Calculated properties

| Crystal | Symmetry | Case | experiment | Functional | Remark | Result |
|---|---|---|---|---|---|---|
| CsCl-type quicklime | - | - | CaO (Fm-3m): volume = 13.95 Å³/atom (298 K, diffraction) | PBEsol+D3(BJ) | - | atomic volume 12 A^3/atom |
| ordered Mo0.5W0.5S2 | No. 187 | - | - | r2SCAN+D3(BJ) | - | highest Γ-point phonon frequency of the simulation cell 474.4 1/cm |
| TaTiGe (tantalum titanium germanide) | No. 139 | - | - | r2SCAN+rVV10 | doubtful: it includes the strain energy of another functional's geometry | formation energy from the elements -0.5 eV atom⁻¹ |
| BSbO4 | No. 216 | - | - | PBEsol | without LO-TO splitting | top zone-centre optical mode 1119 1/cm |
| Pt5Au | P4/mmm | +2.4% biaxial strain in the (001) plane | - | HSE06 | doubtful | E_strained − E_unstrained 0.202 meV/atom |
| La2Pd2PBiO2 | P4mm | at 10 GPa | - | HSE06 | - | atomic volume 18 A^3/atom |
| Hf-Ti-Rh-Bi compound Hf3TiRh4Bi4 | No. 215 | - | - | HSE06 | - | calculated minimum direct energy gap 1.143 eV |
| Sc4AlN5 | Immm | - | - | PBEsol | doubtful: the gap is so narrow that the bands may be crossed or inverted | calculated minimum direct energy gap 0.705 eV |
| VHfNbC3 (vanadium hafnium niobium carbide) | No. 164 | - | - | PET-OMAD-S (machine-learned potential) | - | G_Hill 172.4 GPa; VRH-averaged elastic modulus E 425.2 GPa; single-crystal elastic constant C11 484.4 GPa; single-crystal elastic constant C12 141.5 GPa; single-crystal elastic constant C13 171.8 GPa; single-crystal elastic constant C33 455.0 GPa |
| In2Al3As3P2 | R3m | -1% biaxial strain in the (0001) plane | - | PBEsol | - | softest optical mode frequency at q = 0 (negative if unstable) 40.16 1/cm; ⟨ε∞⟩ 10.11; directionally averaged long-wavelength refractive index 3.180 |
| Be2Si2PSb3 | No. 5 | - | - | MACE-MPA-0 (machine-learned potential) | - | softest optical mode frequency at q = 0 (negative if unstable) 81.24 1/cm |
| KLiCu2Br4 (potassium lithium copper bromide) | No. 23 | - | - | PET-OMAD-S (machine-learned potential) | - | formation energy from the elements -1.0 eV atom⁻¹ |
| Cd2Be4S3Se3 | P3m1 | - | - | PBEsol+D3(BJ) | - | hole effective mass mh* harmonically averaged over directions 0.594 m₀ |
| La-Y-Ag compound LaYAg2 | No. 123 | - | - | PBEsol | - | softest optical mode frequency at q = 0 (negative if unstable) 70.17 1/cm |
| Ba3PbTa2O9 (barium lead tantalum oxide) | No. 164 | - | - | PBEsol | doubtful | conduction-band effective mass 1.34 m₀ |
| As4Se4I3Br | Cm | - | - | HSE06+D3(BJ) | - | conduction-band effective mass 0.22 m₀ |
| Sr-Mg-Au-Ga compound SrMgAu2Ga2 | No. 164 | - | - | SevenNet-0 (machine-learned potential) | - | softest optical mode frequency at q = 0 (negative if unstable) 35.01 1/cm |
| SrSnSSe | No. 25 | - | - | HSE06 | - | calculated minimum direct energy gap 0.653 eV |
| ordered Cd0.5Zn0.5Te | No. 25 | (001) in-plane biaxial strain of -1% | - | LDA | - | atomic volume 30 A^3/atom |
| KMg4SbBi2 | No. 123 | uniaxially strained by +0.8% along [001] | - | LAK | - | atomic volume 33 A^3/atom |
| CsCo2P2 | I4/mmm | +0.8% uniaxial strain along [001] | - | GAM | - | calculated energy gap 0.0 eV |
| wurtzite gallium phosphide | No. 186 | (10-10) in-plane biaxial strain of +1.5% | GaP (P63mc): band gap = 2.19 eV (nanostructure, film, 10 K, photoluminescence excitation) | TASK | - | calculated energy gap 2.1 eV |
| Na4CdN2 | R-3m | - | - | HSE06 | doubtful: it includes the strain energy of another functional's geometry | formation energy from the elements 0.2 eV atom⁻¹ |
| yttrium(III) selenide | No. 12 | (001) in-plane biaxial strain of -3% | - | SCAN0 | - | calculated minimum direct energy gap 3.556 eV |
| AuPS2 | No. 6 | (100) in-plane biaxial strain of -1% | - | vdW-DF2 | - | E_strained − E_unstrained 1.695 meV/atom; half-trace of the in-plane stress tensor (compression negative) -1.037 GPa |
| SrAlO3 | Pm-3m | +4.5% shear strain between [110] and [001] | - | PBEsol | - | density of states N(E) averaged over approximately EF ± 0.2 eV 0.728 states/eV per atom; E_strained − E_unstrained 4.557 meV/atom; shear stress 3.220 GPa |
| Pt-Rh-Au compound Pt2Rh3Au4 | No. 42 | - | - | SCAN | doubtful: the run may have ended in a false, metastable or unconverged electronic or spin state | total magnetic moment per atom 0.0 Bohr magnetons per atom |
| Cu-Hg-Al compound CuHg3Al8 | No. 221 | - | - | PBEsol | doubtful | density of states N(E) averaged over approximately EF ± 0.4 eV 0.278 states/eV per atom; E_mix (ref. HgAl2 and CuAl2, both Fm-3m) -3.992 meV/atom |
| Pd-In compound Pd3In | No. 194 | - | Pd3In (I4/mmm): formation enthalpy = -212.6 kJ/mol (powder, 320 K, liquid-tin solution calorimetry) | LDA | doubtful: it includes the strain energy of another functional's geometry | formation energy from the elements -0.4 eV atom⁻¹ |
| TaSnPtS6 (tantalum tin platinum sulfide) | No. 8 | - | - | BEEF-vdW | - | density of states N(E) averaged over approximately EF ± 0.2 eV 0.377 states/eV per atom |
| Ni-Cu compound NiCu5 | No. 187 | - | - | vdW-DF-cx | - | density of states N(E) averaged over approximately EF ± 0.2 eV 0.465 states/eV per atom |
| Cu3Au-type VIr3 | - | - | - | rVV10 | - | density of states N(E) averaged over approximately EF ± 0.2 eV 0.587 states/eV per atom; average band velocity magnitude at EF 4.505 10⁵ m/s |